Compound & Space group & Case & Theory & Remark & Workfunction [eV] & observed \\
\hline
(0001) C40 niobium disilicide surface & - & 13.1 Å film & r²SCAN & - & 4.0 & NbSi2 (P6222): work function = 4.34 eV \\
(112̄0) HfTiCN surface & R3m & 4.7 Å film & r²SCAN & - & 3.4 & - \\
ZrSeTe & - & Bi substituting for Te in a sheet, under -2% of biaxial strain in its plane, 14.3% Bi & PBE & doubtful & 4.9 & - \\
(110) CrTiN₂ surface & P4/mmm & 4.2 Å film & r²SCAN & doubtful & 3.2 & - \\
(111) face-centered cubic copper surface & - & 8.4 Å film & r²SCAN & - & 4.8 & work function = 4.94 eV (fcc, (111) face, photoemission spectral width with He I) \\
ScCoSi & Pnma & (010) surface, 5.9 Å film & r²SCAN & - & 4.1 & - \\
(010) NiTiZrSi₃ surface & Amm2 & 7.4 Å film & RPBE & - & 3.8 & - \\
(010) iron diarsenide surface & Pnnm & 9.0 Å film & PBE & doubtful & 4.9 & - \\
ordered W₀.₅Mo₀.₅S₂ & - & Bi at the Mo position (Bi_Mo) in a sheet, 25% Bi & PBEsol & - & 5.5 & - \\
Ti2GeSi3 & P2/c & (001) surface, 8.6 Å film & PBE & - & 3.8 & - \\
(010) TaLi₂SbN₄ surface & C2/m & 6.1 Å film & PBE & - & 5.3 & - \\
(100) TlCu₂Se₂ surface & I4/mmm & 7.6 Å film & PBEsol & - & 5.0 & - \\
(112̄0) Ge₃C surface & P3m1 & 9.0 Å film & PBE & - & 4.4 & - \\
(111) L12 Ni₃Pt surface & Pm3̄m & 8.3 Å film & LDA & - & 5.5 & - \\
(010) ordered W₀.₅Mo₀.₅ surface & Imma & 8.9 Å film & r²SCAN & - & 4.7 & - \\
Sn₂GeTe₄Se₂ & - & 2D sheet & r²SCAN+D3(BJ) & - & 5.4 & - \\
(112̄0) CuPtCo surface & P3m1 & 4.0 Å film & r²SCAN & - & 4.7 & - \\
carbon & R3̄m & 2D sheet, 1 layer & LDA & doubtful & 4.6 & C (graphene, P63/mmc): work function = 4.5 eV (monolayer, UPS) \\
(100) ordered TiSe₀.₅S₀.₅ surface & Imm2 & 5.0 Å film & PBE & - & 3.9 & - \\
(101̄0) zirconium nitride surface & P6₃/mmc & 5.5 Å film & r²SCAN & - & 3.8 & ZrN (Fm-3m): work function = 3.9 eV \\
(112̄0) O3-type sodium chromium disulfide surface & R3̄m & 3.5 Å film & r²SCAN & doubtful & 4.1 & - \\
(101̄0) ζ′-GaAg₂ surface & - & 13.6 Å film & PBE & - & 4.4 & - \\
(100) ordered W₀.₅Mo₀.₅N surface & Imm2 & 8.6 Å film & PBE & - & 4.4 & - \\
(001) B20 manganese monosilicide surface & - & 4.4 Å film & LDA & - & 4.7 & - \\